DFT-PBEsol run on C15 Cr2Ti, +3% (001) biaxial strain finished: lowest optical phonon at the zone centre (negative if imaginary) = 215.8 cm⁻¹
AM05 run on ordered Hf0.5Ti1.5P (space group I4mm) finished: density of states within about 0.2 eV of the Fermi level = 0.542 states/eV per atom
DFT-HSE06 run on ordered Al0.75In0.25Sb (space group P-43m) finished: calculated band gap = 1.54 eV
DFT-r2SCAN run on Os2SrO6 (space group P-31m) finished: lowest optical phonon at the zone centre (negative if imaginary) = 101.8 cm⁻¹
rVV10 run on 1T-SnSe2, under +3% shear between [11-20] and [1-100] finished: energy relative to the unstrained cell = 2.431 meV/atom, shear stress = 0.961 GPa
r2SCAN+rVV10 run on Cd2NiCo (space group P4/mmm) finished: energy of formation = 0.19 eV/atom
vdW-DF2 run on CuAu-ordered CuInS2 (space group P-4m2) finished: volume = 23.8 Å³/atom; vs observed: CuInS2 (I-42d): volume = 21.04 Å³/atom (diffraction)
MACE-MPA-0 (machine-learned potential) run on Sn4Ge7Si (space group P3m1), -2% (0001) biaxial strain finished: volume = 26.2 Å³/atom